Computed values

Q: What does hybrid DFT (HSE06) give for KBaAs (space group F-43m) (on the lattice of KBaSb)?
A: The calculated bandgap is 1.20 eV.

Task: estimate the PET-MAD-S 1.6 (machine-learned potential) result for SrMg2PbGe (space group I4mm).
Answer: lowest ω_opt(Γ) (< 0 if imaginary) 30.20 cm-1

Q: What does DFT (r2SCAN) give for TiCo3Al2 (space group P4/mmm)?
A: The electronic DOS in a window of about ±0.2 eV centered on the Fermi energy is 0.381 states/eV per atom, the spin polarization ratio near the Fermi energy is 62.60 % and the highest spin moment of any atom is 0.795 μ_B.

Task: estimate the DFT (LDA) result for Au2NiSn (space group P4/mmm, No. 123) (remark: doubtful).
Answer: average band velocity magnitude at E_F 6.037 10⁵ m/s

Q: What does DFT (LDA) give for Fe4CoPd2Ni (space group I4/mmm, No. 139) ((001) plane strained biaxially by -1.2%)?
A: The electronic DOS in a window of about ±0.2 eV centered on the Fermi energy is 0.983 states/eV per atom, the spin polarization ratio near the Fermi energy is -20.22 %, the highest spin moment of any atom is 2.543 μ_B, the MAE (positive for easy axis) is 0.047 meV/atom, the volumetric magnetocrystalline anisotropy K_mc (positive for easy axis, negative for easy plane) is 0.653 MJ/m³ and the orbital moment of the most magnetic element is 0.061 μ_B.

Q: What does PET-OMat-S (machine-learned potential) give for VCr7 (space group P4/mmm, No. 123) (remark: without LO-TO splitting)?
A: The highest Γ-point phonon frequency is 342 cm-1.

Q: What does DD-PBE0 give for LiBaSrO6At (space group F-43m, No. 216)?
A: The calculated E_g^dir is 2.907 eV.

Q: What does hybrid DFT (HSE06) give for SrRuTeO6 (space group P312) (-2.25% biaxial strain in the (0001) plane)?
A: The strain along the (0001) plane normal is 2.216 %.

Task: estimate the DFT (LDA) result for Pb5Se7 (space group C2/m).
Answer: electronic DOS in a window of about ±0.4 eV centered on the Fermi energy 0.512 states/eV per atom

Task: estimate the LAK result for tetragonal rutile SnO2.
Answer: V/N 12.2 Å³/atom
Experiment gives it a volume of 11.92 Å³/atom (diffraction).

Q: What does DFT (r2SCAN) give for Au6Al (space group R-3, No. 148) (under an applied pressure of 15 GPa)?
A: The calculated bandgap is 0.00 eV.

Task: estimate the DFT (r2SCAN) result for Zr6InBi (space group Pm-3, No. 200).
Answer: electronic DOS in a window of about ±0.2 eV centered on the Fermi energy 1.280 states/eV per atom, G_VRH 37.31 GPa, VRH Young's modulus 99.74 GPa, C11 186.0 GPa, C12 59.68 GPa and C44 25.84 GPa

Task: estimate the PET-OMAD-S (machine-learned potential) result for GaB3P2Sb2 (space group Amm2, No. 38).
Answer: Debye temperature (elastic) 443.9 K

Q: What does AM05 give for BaSrO2 (space group P-6m2, No. 187) (+1% uniaxial deformation along [11-20])?
A: The calculated bandgap is 2.64 eV.

Q: What does DFT (LDA) give for C6H8Al2O4 (space group P-1, No. 2) (remark: doubtful: it includes the strain energy of another functional's geometry)?
A: The formation energy is -0.89 eV per atom.

Task: estimate the HSE06+D3 result for C13H16Ru (space group P212121, No. 19).
Answer: effective mass of electrons 3.55 mₑ

Task: estimate the HSE12+SOC result for Pb3CdTe4 (space group R-3m) (-1.2% biaxial strain in the (0001) plane).
Answer: calculated bandgap 0.44 eV

Task: estimate the hybrid DFT (HSE06) result for V4Mn5O12 (space group C2/c, No. 15).
Answer: magnetic moment 1.48 Bohr magnetons per atom

Q: What does M06-SX give for Ba3Fe2PbO9 (space group P-3m1) (remark: not the ground state)?
A: The highest spin moment of any atom is 3.896 μ_B.

Task: estimate the DFT-PBEsol result for Na5AgAs2S8 (space group Pm, No. 6) (remark: doubtful).
Answer: effective mass of electrons 0.38 mₑ

Task: estimate the DSH result for HfZrSi2O8 (space group P-42m).
Answer: calculated E_g^dir 5.158 eV and median optical transition energy 11.96 eV

Q: What does hybrid DFT (HSE06) give for Sn2Ge3SSe4 (space group R3m, No. 160) ((10-10) plane strained biaxially by +1.2%)?
A: The calculated bandgap is 0.42 eV.

Task: estimate the hybrid DFT (HSE06) result for MnCoPd2Ni2 (space group P2/m, No. 10) (+0.75% uniaxial deformation along [010]).
Answer: magnetic moment 1.52 Bohr magnetons per atom

Q: What does PET-OMat-S (machine-learned potential) give for SrMg2Ag2 (space group I4/mmm, No. 139)?
A: The C44 is 18.85 GPa, the ν_VRH is 0.333, the longitudinal acoustic velocity (polycrystalline average) is 3.494 km s⁻¹, the polycrystalline transverse sound velocity is 1.749 km s⁻¹ and the Debye temperature (elastic) is 198.5 K.

Q: What does hybrid DFT (HSE06) give for CuInSe2 (space group R-3m) (+1.5% biaxial strain in the (0001) plane)?
A: The V/N is 20.8 Å³/atom.
Measurements on unstrained CuInSe2 (I-42d) find a volume of 24.26 Å³/atom (diffraction).

Task: estimate the DFT (r2SCAN) result for B1 CdS ((110) plane strained biaxially by -4.5%).
Answer: E_strain 40.27 meV/atom and average in-plane stress (σ_xx + σ_yy)/2 (tensile > 0) -7.096 GPa

Q: What does SevenNet-l3i5+D3(BJ) (machine-learned potential) give for Ag2Bi2O2SSe (space group P4mm)?
A: The G_VRH is 27.42 GPa, the VRH Young's modulus is 74.73 GPa, the C11 is 141.4 GPa, the C12 is 82.18 GPa, the C13 is 67.06 GPa and the C33 is 112.4 GPa.

Task: estimate the r2SCAN-L result for RbKCu2H4 (space group F-43m, No. 216).
Answer: effective mass of electrons 0.25 mₑ

Q: What does SevenNet-0 (machine-learned potential) give for CaPdPO6 (space group P312) (on the lattice of BaPdPO6)?
A: The G_VRH is 19.78 GPa, the VRH Young's modulus is 52.64 GPa, the C11 is 149.4 GPa, the C12 is 74.52 GPa, the C13 is -0.78 GPa and the C33 is 77.99 GPa.

Task: estimate the DFT (r2SCAN) result for rock-salt YN (space group Fm-3m) (-0.8% biaxial strain in the (110) plane).
Answer: lowest ω_opt(Γ) (< 0 if imaginary) 200.2 cm-1

Task: estimate the PET-OMat-S (machine-learned potential) result for Ce3Co2Zn2 (space group C2/m, No. 12).
Answer: K_0 56 GPa

Task: estimate the DFT (LDA) result for WRu4 (space group I4/m).
Answer: electronic DOS in a window of about ±0.2 eV centered on the Fermi energy 1.024 states/eV per atom